MACE-MPA-0 (machine-learned potential) run on CdCl2OPb(001) surface [P21/c, no. 14], 8.9 Å film finished: surface energy = 0.40 J/m2
r2SCAN run on Te4Ti5 [I4/m, no. 87], Cl_Te defect, 1 in 12 finished: density of states within about 0.4 eV of the Fermi level = 0.799 states/eV per atom
HISS run on Si [C2/m, no. 12] finished: calculated band gap = 1.46 eV; vs experiment: Si (phase not stated): band gap = 1.12 eV (near room temperature)
PBEsol run on Ge2NbSi4W2(110) surface [I4mm, no. 107], 9.2 Å film finished: calculated band gap = 0.00 eV
r2SCAN run on CrFeMn2Mo2 [C2/m, no. 12] finished: density = 9.285 g/cm³, mean distance to the nearest neighbour = 2.453 Å, mean distance from Cr to its 6 nearest neighbours = 2.329 Å, mean distance from Mn to its 6 nearest neighbours = 2.346 Å
DD-r²SCANH run on γ-InSe, Be_Se defect (site 1 of 2), 1 in 14 (remark: doubtful: the k-mesh, or the interpolation on it, may be too coarse) finished: calculated widest gap near the Fermi level = 1.080 eV, calculated gap between filled and empty levels = 1.080 eV; vs experiment: undoped InSe (R3m): band gap = 1.35 eV (at an unstated temperature, from exciton peaks in transmission)
HSE06@PBE run on GeSiO4 [P21/c], (001) surface, 7.0 Å film finished: calculated smallest direct gap = 4.882 eV
HSE06 run on Ni2PbSn3Zn [Cm, no. 8] finished: formation energy = -0.11 eV/atom
HSE06 run on MgO8Sn2Zn3 [C2/m, no. 12], S_O defect (next to 1 Mg, 2 Sn and 1 Zn), 1 in 16 finished: calculated widest gap near the Fermi level = 2.635 eV, calculated gap between filled and empty levels = 2.635 eV
SevenNet-0 (machine-learned potential) run on boron carbide (B13C2), O_B defect (next to 5 B and 1 C), 1 in 52 finished: substitution energy = 0.19 eV
r2SCAN run on Y2Ir2O7 [Fd-3m], N substituting for O (next to 2 Ir), 1 in 28 finished: substitution energy = 2.65 eV
r2SCAN run on Mg2GeO4 [R-3], neutral Mg vacancy (site 1 of 2), 42-atom cell, from the pure elements finished: formation energy = 10.22 eV